Calculated properties

Compound  Symmetry  System  Functional  Calculated electronic band gap [eV]  experimental value
Y-Ni-Ga compound YNi2Ga  P6_3/mmc, hexagonal  (11-20)-oriented surface, 10.2 Å thin film  HSE06  0.00  -
Ca3IrAl3Si2  -  (10-10) film, about 12 Å thick (on the ordered crystal's own axes), with Mg for the outermost Ca  PBEsol  0.00  -
Ba-Pb compound BaPb3  R-3m, rhombohedral  -  HSE06  0.00  band gap 0 eV (a metal, no gap)
In3Al2PAs4  Imm2  -  HSE12  1.66  -
Ca-Y-Pt-In compound CaYPt4In2  P-6m2, hexagonal  -  HSE06  0.00  -
Ba2CuZn  Amm2  (010) surface, 14.0 Å film  LDA  0.00  -
Ca2Pd2Bi  C2/c  -  PBEsol  0.00  -
Y-Co-Al compound Y2CoAl  P4/mmm, tetragonal  -  HSE06  0.00  -